## YAu5 (space group P4/mmm)
hybrid DFT (HSE06) results
computed electronic band gap: 0.00 eV

## PdNiAuIn (space group Pmmm)
DFT (r2SCAN) results
computed electronic band gap: 0.00 eV

## Ag2PbBr4 (space group C2/m)
DFT (r2SCAN) results
remark: doubtful: it relaxed to a cell whose proportions differ from the given one's by over 8%
computed electronic band gap: 2.78 eV

## CdZn5Te6 (space group R3m)
hybrid DFT (HSE06) results
computed electronic band gap: 1.89 eV

## ZrGeO4 (space group Cmmm)
DD-r2SCANH results
computed electronic band gap: 3.77 eV

## rutile NbO2, fixed MoO2 cell
MS-PBEl results
computed electronic band gap: 0.00 eV
expt.: unstrained NbO2 (I41/a): band gap = 0.88 eV

## ordered Si2.5GeSn0.5C (space group R3m)
DFT-LDA results
computed electronic band gap: 0.00 eV

## Y2S2Se (space group Immm), +4.5% shear strain between [010] and [100]
DFT (PBEsol) results
computed electronic band gap: 1.66 eV

## LaNiRuSi2 (space group I-4m2), fixed LaNiRuGe2 cell
hybrid DFT (HSE06) results
computed electronic band gap: 0.00 eV

## RuPd2NiGe2 (space group P-4m2), uniaxially strained by +0.5% along [001]
DFT (PBEsol) results
computed electronic band gap: 0.00 eV

## AlNbO4 (space group F-43m), at 6 GPa
DFT (PBEsol) results
computed electronic band gap: 5.18 eV

## 3R-NbS2 (space group R3m), shear strain of +1.5% between the [11-20] and [0001] directions
HSE06+D3(BJ) results
computed electronic band gap: 0.00 eV
expt.: unstrained NbS2 (P63/mmc): band gap = 0 eV (a metal, no gap)

## LuRuIn5 (space group P4/mmm)
HISS+SOC results
computed electronic band gap: 0.00 eV

## Sr5MgO6 (space group C2/m)
optB88-vdW results
computed electronic band gap: 3.44 eV

## TiMoGe4 (space group F222)
HISS results
computed electronic band gap: 0.00 eV

## ordered GaAs0.5Sb0.5 (space group P3m1), at 4 GPa
hybrid DFT (HSE06) results
computed electronic band gap: 0.31 eV
expt.: GaAs0.5Sb0.5 (alloy, F-43m) at ambient pressure: band gap = 0.81 eV

## NaHS (space group P2_1/m), fixed NaHSe cell
hybrid DFT (HSE06) results
computed electronic band gap: 3.96 eV

## Pt8Sn (space group I4/mmm)
HSE03 results
computed electronic band gap: 0.00 eV

## MoVS4 (space group P2/m)
PBEsol+DMFT results
computed electronic band gap: 0.00 eV

## Ba3TiSe5 (space group I4/mcm), fixed Ba3SiSe5 cell
DFT (r2SCAN) results
computed electronic band gap: 1.34 eV

## GaSe (space group Cm)
rVV10 results
computed electronic band gap: 0.31 eV
expt.: GaSe (hexagonal layered): band gap = 2.03 eV (direct)

## Cs5K3S2Se2 (space group Cm)
hybrid DFT (HSE06) results
computed electronic band gap: 2.78 eV

## HfZr2S2Se4 (space group P3m1), at 3 GPa
HSE06+D3(BJ) results
computed electronic band gap: 0.50 eV

## CaAlGa3O7 (space group P1)
hybrid DFT (HSE06) results
computed electronic band gap: 4.75 eV